Computed values

Co2GaAl [Fm-3m]; MGGAC; N(E) within ~0.2 eV of EF 0.438 states/eV per atom; ⟨vF⟩ 2.823 10⁵ m/s
Mg2MnRuAl2 [Cmmm]; r2SCAN; net magnetic moment μ 0.53 μB/atom
α-B, uniaxially strained by +2.25% along [11-20]; r2SCAN; atomic volume 7.3 Å^3/atom; vs experimental value: unstrained B (R-3m): volume 7.32 Å³/atom (diffraction)
AlF6NaSr [P312]; r2SCAN; E_f -3.82 eV/atom
ordered CdSe0.5Te0.5 [R3m]; PBEsol; atomic volume 31.1 Å^3/atom
Mg2Zn4SbAs3 [Cm]; LDA; calculated energy gap 0.00 eV
Be7CdS5Se3 [P3m1]; sX-LDA; calculated energy gap 2.37 eV
Na3NbS2Se2 [Fmm2]; LDA; me* 1.40 m₀
AuV2 [P-1]; PBEsol; N(E) within ~0.4 eV of EF 1.019 states/eV per atom
S2Se4Sn3 [P-3m1], +4.5% isotropic strain within the (0001) plane; HSE06+D3; softest optical mode frequency at q = 0 (negative if unstable) 13.14 cm⁻¹
Ba2OBrI [C2/m]; r2SCAN+D4 (remark: without LO-TO splitting); maximum zone-center phonon frequency (no LO-TO splitting) 408 cm⁻¹
Al3Rh2W [P4/mmm]; PBEsol+DMFT; largest lasting magnetic moment of any d shell in the paramagnetic regime 0.045 Bohr magnetons; highest instantaneous on-site magnetic moment of the d electrons 1.106 Bohr magnetons; quasiparticle mass renormalisation 1.033
CdO3Zn2 [Cmc2_1]; SevenNet-0+D3(BJ) (machine-learned potential); E_f -1.34 eV/atom
Ag2Ga2STe3 [C2], under 3 GPa pressure; WC; calculated minimum direct band gap 0.799 eV
Te2Zr [R-3m], uniaxially strained by +2.4% along [11-20]; HSE06+D3(BJ); atomic volume 29.5 Å^3/atom
S2SeTeTi2 [P3m1], same cell size and shape as Zr2S2SeTe; rVV10; softest optical mode frequency at q = 0 (negative if unstable) -111.0 cm⁻¹
CoSc3N [Pm-3m]; r2SCAN; atomic volume 16.6 Å^3/atom
BeCd2Se4Zn [R3m]; r2SCAN (remark: without LO-TO splitting); maximum zone-center phonon frequency (no LO-TO splitting) 528 cm⁻¹
Al5As4Bi2In [P3m1]; PET-OMAD-S (machine-learned potential); G_VRH 22.36 GPa; VRH-averaged elastic modulus E 58.94 GPa; C11 80.98 GPa; C12 40.62 GPa; C13 34.42 GPa; C33 107.1 GPa
CrSiTe3 [R-3]; PBEsol+DMFT; largest lasting magnetic moment of any d shell in the paramagnetic regime 3.450 Bohr magnetons; highest instantaneous on-site magnetic moment of the d electrons 3.644 Bohr magnetons
C54 Si2Ti [Fddd], (001) biaxial strain, ε∥ = -3.6%, ε⊥ = 0; HSE06; softest optical mode frequency at q = 0 (negative if unstable) 209.3 cm⁻¹
IrRu7 [Fm-3m]; HSE06 (remark: doubtful: it includes the strain energy of another functional's geometry); E_f 0.11 eV/atom
N2SnZn [R-3m]; HSE06; atomic volume 11.2 Å^3/atom
As2AuBa [Cmcm]; r2SCAN; atomic volume 25.1 Å^3/atom
Cd2Mg3O6Zn [Amm2]; HSE06 (remark: doubtful: it includes the strain energy of another functional's geometry); E_f -1.92 eV/atom
ordered Sn1.25Si0.75Pb [P3m1]; PET-MAD-S 1.6 (machine-learned potential); softest optical mode frequency at q = 0 (negative if unstable) 17.45 cm⁻¹
ClI5P3Rh3 [P31m]; MACE-MPA-0+D3(BJ) (machine-learned potential); atomic volume 25.1 Å^3/atom
ordered Ca2Se0.5S2.5 [Cm], same cell size and shape as Ba4SeS5; r2SCAN; mean nearest-neighbour distance 2.652 Å; ⟨dNN⟩ (Ca site, 7-fold coordination) 3.213 Å
ordered GaAs0.75P0.25 [Amm2]; GFN1-xTB (tight binding); frequency of the highest optical mode at Γ in the computed cell 313.9 cm⁻¹; excess enthalpy over a mechanical mixture of P42/mnm GaAs and P42/mnm GaP -12.28 meV atom⁻¹
ordered Hf0.2Zr0.8 [Immm], +1% isotropic strain within the (010) plane; WC; calculated energy gap 0.00 eV
AlB2-type MgB2 [P6/mmm]; PBEsol; C33 255.0 GPa; C44 74.78 GPa; frequency of the highest optical mode at Γ in the computed cell 759.0 cm⁻¹; Voigt-Reuss-Hill Poisson ratio ν_VRH 0.186; speed of sound (longitudinal, polycrystalline) 10.77 km/s; transverse elastic wave velocity in the polycrystal 6.689 km/s; vs experimental value: Poisson's ratio 0.183 (ceramic, resonant ultrasound spectroscopy)
FeH2Ti2 [I4/mmm]; PET-OMat-S (machine-learned potential); G_VRH 69.00 GPa; VRH-averaged elastic modulus E 181.2 GPa; C11 301.1 GPa; C12 53.59 GPa; C13 124.5 GPa; C33 248.0 GPa